Computed values

When SbNO (I212121) (-4.5% uniaxial strain along [001], other dimensions held) is calculated with HSE, the average nearest-neighbor distance is 1.919 Å, the shortest N nearest-neighbour distance is 1.917 Å and the longest N bond length in the first coordination shell is 1.917 Å. We ran PBEsol+SOC on NbGeO4 (Cmmm) and found that its mean density of states in a window of roughly ±0.2 eV centred on EF is 0.262 states/eV per atom. When Ti5Ir3 (Im-3m) is calculated with GGA-PBEsol, the minimum optical phonon frequency ω_min at the Γ point (imaginary modes negative) is 106.4 cm⁻¹. When Ti3VTe6 (R-3) is calculated with vdW-DF-cx, the magnetization M is 0.33 μB/atom. When Ag2HgPbS2Te2 (Aem2) is calculated with r²SCAN, the calculated density is 6.568 g/cm³, the average nearest-neighbor distance is 2.606 Å, the cell parameter a is 8.705 Å, the b-axis length is 8.901 Å, the cell parameter along the c axis is 12.31 Å and the mean distance between the lead site and the 4 closest atoms is 2.747 Å. When Hg7O3Cl2 (Pbcm) (biaxial ε∥ = +2%, (001) plane) is calculated with DSH+SOC, the calculated energy gap is 2.14 eV. We ran PET-OMat-S (machine-learned potential) on La3Pt2Ge2 (Immm) (remark: without LO-TO splitting) and found that its top zone-centre optical mode is 194 cm⁻¹. When Mg3BN3 (P4/mmm) (+0.5% uniaxial strain along [001]) is calculated with PET-OMat-S (machine-learned potential), the strain energy Es is 0.169 meV atom⁻¹ and the uniaxial stress (tension positive) is 1.003 GPa. When Co2Al5 (P63/mmc) (-0.8% biaxial strain in the (11-20) plane) is calculated with GGA-PBEsol, the volume per atom is 13.3 Å3/atom. In the lab, unstrained Co2Al5 (P63/mmc) shows a volume of 13.67 Å³/atom (diffraction). We ran PET-OMat-S (machine-learned potential) on Sn4S6SeTe (R3m) (remark: without LO-TO splitting) and found that its top zone-centre optical mode is 288 cm⁻¹. When NaScAg2Cl6 (R3) (at 3 GPa) is calculated with SevenNet-l3i5 (machine-learned potential), the volume per atom is 22.9 Å3/atom. We ran MVS on YFe2Ge2 (I4/mmm) (biaxial ε∥ = +0.75%, (001) plane) and found that its mean density of states in a window of roughly ±0.2 eV centred on EF is 0.720 states/eV per atom, its spin polarisation in the vicinity of the Fermi level is -57.06 % and its maximum atom-resolved spin moment is 2.573 μ_B. We ran SevenNet-0+D3(BJ) (machine-learned potential) on K2LaYO4 (P2/m) and found that its minimum optical phonon frequency ω_min at the Γ point (imaginary modes negative) is 88.15 cm⁻¹. When Zr2TiVS8 (P-3m1) (1 GPa) is calculated with DFT-LDA, the magnetization M is 0.08 μB/atom. When Ta2W3C2N3 (P3m1) is calculated with GGA-PBEsol, the volume per atom is 10.4 Å3/atom. When CuWS4 (P2/c) (2 GPa) is calculated with HISS+SOC, the calculated energy gap is 0.00 eV. When C6H18Cr2N12 (R-3) (uniaxial strain ε = -0.8% along [1-100]) is calculated with r²SCAN+rVV10, the magnetization M is 0.16 μB/atom. When Rh2Al2Si (P-3m1) (at the lattice parameters of Co2Al2Si) is calculated with HSE, the stiffness matrix element C33 is 542.9 GPa, the stiffness matrix element C44 is 130.8 GPa, the Hill-averaged Poisson ratio is 0.354, the speed of sound (longitudinal, polycrystalline) is 8.128 km/s, the shear sound speed (polycrystalline) is 3.859 km/s and the Debye temperature from elastic wave velocities is 557.0 K. When SiGe (P-4m2) (biaxial ε∥ = +1.5%, (100) plane) is calculated with SCAN, the median energy of optical transitions is 3.872 eV, the strain energy Es is 5.914 meV atom⁻¹ and the direction-averaged in-plane stress σip (positive for tension) is 3.027 GPa. When IrPb2 (Fm-3m) is calculated with sX-LDA, the calculated energy gap is 0.00 eV. We ran AM05 on FeNi5 (P4/mmm) and found that its magnetization M is 0.94 μB/atom. When Co2Si3 (P-4c2) is calculated with GGA-PBEsol, the volume per atom is 11.8 Å3/atom. We ran WC on InGaBi2 (Pmm2) (at the lattice parameters of InGaSb2) and found that its mean density of states in a window of roughly ±0.2 eV centred on EF is 0.406 states/eV per atom and its Fermi velocity averaged over the Fermi surface is 10.02 10⁵ m/s. We ran GGA-PBEsol on ZrGeSiN4 (Imma) (+1% biaxial strain in the (001) plane) and found that its volume per atom is 10.8 Å3/atom.